{"compound": "InTe", "space_group": "Fm-3m", "method": "WC", "D(E) averaged from about 0.4 eV below to about 0.4 eV above E_F [states/eV per atom]": 0.427}
{"compound": "Mg2ZrO4", "space_group": "C2/m", "method": "OFR2", "electron effective mass m* [mₑ]": 0.77}
{"compound": "beta-molybdenum monoboride", "space_group": "Cmcm, No. 63", "system": "+1.2% isotropic strain within the (100) plane", "method": "MACE-MPA-0 (machine-learned potential)", "lowest ω_opt(Γ) (< 0 if imaginary) [1/cm]": 163.6}
{"compound": "ordered Zr0.25Ti0.75Si", "space_group": "Pm, No. 6", "method": "SevenNet-l3i5 (machine-learned potential)", "bulk modulus B_0 [GPa]": 147}
{"compound": "V8Cr3W", "space_group": "C2/m", "method": "MACE-MPA-0 (machine-learned potential)", "transverse acoustic velocity v_T in polycrystalline form [km/s]": 2.838, "Debye temperature from elastic constants [K]": 403.3}
{"compound": "YCu3Zn2", "space_group": "Cmmm", "method": "DFT-HSE06", "D(E) averaged from about 0.2 eV below to about 0.2 eV above E_F [states/eV per atom]": 0.466}
{"compound": "InCu2Rh", "space_group": "P4/mmm, No. 123", "method": "MACE-MPA-0 (machine-learned potential)", "ΔH_f [eV/atom]": -0.15}
{"compound": "Al3GaScAs5", "space_group": "Imm2, No. 44", "method": "DFT-r2SCAN", "volume [Å3/atom]": 23.9}
{"compound": "cubic dizirconium carbide", "method": "optB88-vdW", "remark": "doubtful: it includes the strain energy of another functional's geometry", "ΔH_f [eV/atom]": -0.74}
{"compound": "GaSnCsF6", "space_group": "P1, No. 1", "method": "DFT-PBEsol", "polycrystalline shear modulus in the Voigt-Reuss-Hill approximation [GPa]": 10.07, "Hill-averaged Young's modulus [GPa]": 25.69, "ν_H": 0.275, "longitudinal sound velocity v_l (polycrystalline) [km/s]": 2.722, "transverse acoustic velocity v_T in polycrystalline form [km/s]": 1.516}
{"compound": "Pb3Si3Ge2", "space_group": "Pmm2, No. 25", "method": "DFT-PBEsol", "bulk modulus B_0 [GPa]": 51}
{"compound": "scheelite-type scandium vanadate", "method": "optPBE-vdW", "calculated E_gap [eV]": 2.30, "measured": "ScVO4 (I41/amd): optical gap 3.49 eV (77 K, lowest band of the luminescence excitation spectrum)"}